When trigonal V$_3$WAl$_2$C$_2$ (P3m1) is calculated with GGA-PBEsol (remark: doubtful), the phonon-limited resistivity along the c axis at 300 K is 56.27 μΩ·cm. When orthorhombic BaSrCdSb$_2$ (Cmc2$_1$) is calculated with GGA-PBEsol, the effective mass of electrons is 0.25 m_e. We ran r2SCANh on cubic GaNbO$_4$ (F$\bar{4}$3m) and found that its calculated direct band gap is 6.428 eV. When AgAl7 (P4/mmm) is calculated with PET-OMAD-S (machine-learned potential), the minimum optical phonon frequency ω$_{min}$ at the Γ point (imaginary modes negative) is 82.66 cm⁻¹. When trigonal Rb$_2$O (P$\bar{3}$m1) is calculated with WC (remark: doubtful: it includes the strain energy of another functional's geometry), the relative total energy (Fm$\bar{3}$m phase taken as zero) is 11.63 meV atom⁻¹. When Y2Ni2Al (Immm) is calculated with SevenNet-l3i5 (machine-learned potential) (remark: without LO-TO splitting), the highest phonon wavenumber at q = 0 (without LO–TO splitting) is 271 cm⁻¹. When B33 NiTi is calculated with HSEsol, the average DOS within approximately ±0.2 eV of the Fermi level is 0.257 states/eV per atom and the average electron speed at the Fermi level is 4.165 10⁵ m/s. When trigonal H$_2$Cd$_2$O$_3$ (P$\bar{3}$m1) is calculated with BEEF-vdW (remark: without LO-TO splitting), the highest phonon wavenumber at q = 0 (without LO–TO splitting) is 3787 cm⁻¹. When tetragonal Mo$_2$Si (I4/mcm) is calculated with DFT-LDA, the volume per atom is 14.0 Å³/atom. We ran r2SCAN+D3(BJ) on wurtzite InP (P6$_3$mc) and found that its volume per atom is 25.4 Å³/atom. In the lab, InP (F-43m) shows a volume of 25.03 Å³/atom (diffraction). When α-V2O5 (Pmmn) is calculated with PBEsol+DMFT, the largest paramagnetic-state d-shell local moment at long times is 0.042 μ_B and the largest instantaneous d-shell moment m$_{inst}$ is 1.462 μ_B. When NaScPb2O6 (R3) is calculated with HLE17, the effective mass of electrons is 0.52 m_e.